Calculated properties

Q: What does r2SCAN meta-GGA give for MoRe₂B₆ (space group P6₃/mmc)?
A: The average volume per atom is 9.1 Å³ per atom.

Task: estimate the HSE06 hybrid DFT result for BaPbGe (space group Pnma).
Answer: theoretical smallest valence-to-conduction band separation at the same k-point 0.67 eV and theoretical Eg (with SOC) 0.48 eV

Q: What does r2SCAN meta-GGA give for BaSiI (space group Pmm2)?
A: The ΔEf is -1.17 eV atom⁻¹.

Task: estimate the HSE06 hybrid DFT result for RuIn₂ (space group Fddd).
Answer: theoretical energy band gap 0.00 eV

Task: estimate the r2SCAN meta-GGA result for Mg₂Ti₂WN₅ (space group P6₃/mmc).
Answer: shear modulus G 195 GPa and elastic modulus (E) 466 GPa

Task: estimate the Boltzmann equation in r²SCAN result for K₃Zn₇TlSn₆Sb₁₀ (space group R3c) (temperature: 300).
Answer: average lattice thermal conductivity at 300 K (r2SCAN) 0.31 W/(m K), lattice thermal conductivity along the least conductive direction at 300 K (BTE, r2SCAN) 0.30 W/(m K), max/min LTC anisotropy at 300 K (DFT-r2SCAN + BTE) 1.02, mean phonon Γ/ω at 300 K (r2SCAN BTE) 6.50 % and r2SCAN BTE coherent share of κ_lat at 300 K 47.00 %

Task: estimate the r2SCAN meta-GGA result for the (111) surface of BaCu₂Zn₉ (space group I4₁/amd).
Answer: specific surface energy 1.12 J/m²

Q: What does r2SCAN meta-GGA give for the (101) surface of CsKTiMoN₄ (space group Pca2₁) (remark: may be polar)?
A: The specific surface energy is 1.03 J/m².

Q: What does rev-vdW-DF2 give for tr3-CaSi₂?
A: The ΔEf is -0.42 eV atom⁻¹.
Experiment gives CaSi2 (6-layer polytype, R-3m) a formation enthalpy of -113.4 kJ/mol (powder, 298 K, Knudsen effusion mass spectrometry and microbalance).

Task: estimate the HSE06 hybrid DFT result for RbHg₂AlTe₄ (space group P3₁21).
Answer: theoretical smallest valence-to-conduction band separation at the same k-point 1.85 eV

Task: estimate the r2SCAN meta-GGA result for LiSc₂Ag (space group F4̄3m).
Answer: reflectance contrast between polarisations at 633 nm 0 points, average interband ε2 from 800 to 2500 nm 51.6, volume-normalized absorption cross-section of a small spherical particle in water, averaged over λ = 700–1350 nm 3.8 μm² per μm³ and volume-normalized absorption cross-section of a small spherical particle in water, averaged over λ = 400–700 nm 22.7 μm² per μm³

Task: estimate the r2SCAN meta-GGA result for Gd₂CF₂ (space group P3̄m1).
Answer: average volume per atom 15.4 Å³ per atom

Q: What does DFT-LDA give for Mg₅Al₆O₁₄ (space group C2/m) (compare: mixture)?
A: The LDA equilibrium volume is 9.16 Å³ per atom and the LDA formation energy is -3.251 eV atom⁻¹.

Task: estimate the strained cells' stresses (r²SCAN) result for Cu2AgSnP7 (space group P-1).
Answer: longitudinal modulus CL as entered in AMSET 133 GPa

Task: estimate the Meep, on r²SCAN with the gap of HSE06 result for Mg₈TiSn₇N₁₆ (space group R3̄m).
Answer: wire-grid polarizer extinction ratio at 193 nm 37.8 dB and WGP transmittance at 193 nm 13 %

Task: estimate the r2SCAN meta-GGA result for Ba₁₀Au₅Al (space group Fmm2).
Answer: ΔEf -0.50 eV atom⁻¹

Task: estimate the r²SCAN, with a core hole result for Ba₈Fe₇GaSi₄O₂₈ (space group P1).
Answer: site-averaged oxygen 1s XPS binding energy calculated with a core hole 528.90 eV and largest O 1s core-level shift between any two sites 2.01 eV

Q: What does r2SCAN meta-GGA give for SrTe₃O₈ (space group P4₂/m)?
A: The average volume per atom is 13.3 Å³ per atom.
In experiments on it, the volume is 13.15 Å³/atom (295 K, diffraction).

Q: What does r2SCAN meta-GGA give for Mg₂TiH₆ (space group P3̄m1)?
A: The flat-surface solar absorptance is 68 %, the visible light transmission (VLT) at 200 nm film thickness is 1 %, the localised surface plasmon Q factor (−ε1/ε2) for 555 nm light is 0.00 and the spectral reflectance at 555 nm is 27 %.

Task: estimate the r2SCAN meta-GGA result for the (101̄7) surface of MgTaN₂ (space group R3̄m).
Answer: specific surface energy 1.48 J/m²

Task: estimate the r²SCAN+U+rVV10 result for AlMoF₆ (space group R3̄) (remark: the magnetic order is undecided).
Answer: net spin moment 0.38 μB per atom

Task: estimate the r2SCAN meta-GGA result for RaSnF6 (space group R-3).
Answer: shear modulus G 24 GPa and elastic modulus (E) 60 GPa

Q: What does Boltzmann equation in r²SCAN+rVV10 give for ordered Mg₀.₇₅Cd₀.₂₅Po (space group P4̄3m) (temperature: 300)?
A: The average κL at 300 K (BTE, r2SCAN) is 3.43 W/(m K), the lattice thermal conductivity along the least conductive direction at 300 K (BTE, r2SCAN) is 3.43 W/(m K), the max/min LTC anisotropy at 300 K (DFT-r2SCAN + BTE) is 1.00, the mode-averaged phonon linewidth normalized by frequency at 300 K in r2SCAN with van der Waals corrections is 1.9 % and the r2SCAN BTE coherent share of κ_lat at 300 K is 2.41 %.

Task: estimate the r2SCAN meta-GGA result for the (010) surface of PdPtSe₂ (space group Pmmm).
Answer: E_vac − EF 5.52 eV